Simulation summary

In the lab, YFeO3 (Pnma) shows a volume of 11.19 Å³/atom (diffraction). At the DFT-LDA level, YFeO3 (space group P63/mmc) (remark: not the ground state; doubtful) shows a mean atomic volume of 11.6 Å³ per atom. According to CHGNet 0.3.0 (machine-learned potential), Co2Si-type Ni2Ge (+0.75% biaxial strain in the (010) plane) has a mean atomic volume of 12.0 Å³ per atom. According to PET-OMat-S (machine-learned potential), cubic ZnCo (space group Pm-3m) has a mean atomic volume of 11.9 Å³ per atom. According to DFT (PBEsol), LaMn2Co3 (space group P6/mmm) has a mean atomic volume of 14.1 Å³ per atom. At the DFT (PBE) level, monoclinic CdMnTe2 (space group Cm) (+1.5% biaxial strain in the (001) plane) shows a mean atomic volume of 34.5 Å³ per atom. According to PET-MAD-S 1.6 (machine-learned potential), monoclinic ordered NbAs0.25P0.75 (space group C2) (+2% biaxial strain in the (010) plane) has a mean atomic volume of 16.7 Å³ per atom. At the DFT (PBEsol) level, orthorhombic NbRuCo (space group Imma) (+1% biaxial strain in the (100) plane) shows a mean atomic volume of 13.9 Å³ per atom. According to r2SCAN+D3(BJ), WNb3Se7Te (space group P3m1) (-1.5% biaxial strain in the (0001) plane) has a mean atomic volume of 21.8 Å³ per atom. In the lab, unstrained SiC (27-layer polytype, R3m) shows a volume of 10.34 Å³/atom (diffraction). At the CHGNet 0.3.0 (machine-learned potential) level, 27R-SiC (space group R3m) (+2.4% uniaxial strain along [1-100]) shows a mean atomic volume of 10.6 Å³ per atom. In experiments on KTe2O6 (C2/m), the volume is 14.34 Å³/atom (diffraction). At the r2SCAN meta-GGA level, KTe2O6 (space group Fd-3m) shows a mean atomic volume of 15.5 Å³ per atom. According to DFT (PBE), trigonal ordered Cd0.5Zn0.5Te (space group P3m1) (-0.75% uniaxial strain along [11-20]) has a mean atomic volume of 32.7 Å³ per atom. At the DFT-LDA level, InAlGa2N3P (space group Pm) (-3% biaxial strain in the (001) plane) shows a mean atomic volume of 13.4 Å³ per atom. According to LAK, trigonal HfMo2CN2 (space group P3m1) has a mean atomic volume of 11.0 Å³ per atom. At the DFT (PBE) level, monoclinic ordered NiSi0.25Ge0.75 (space group Pm) shows a mean atomic volume of 13.5 Å³ per atom. Experimentally, unstrained Sn (Fd-3m) has a volume of 34.19 Å³/atom (diffraction). According to MACE-MPA-0 (machine-learned potential), gray tin (Sn) (+0.5% biaxial strain in the (001) plane) has a mean atomic volume of 35.9 Å³ per atom. According to SevenNet-l3i5 (machine-learned potential), tetragonal SnHfO4 (space group P-42_1m) has a mean atomic volume of 12.7 Å³ per atom.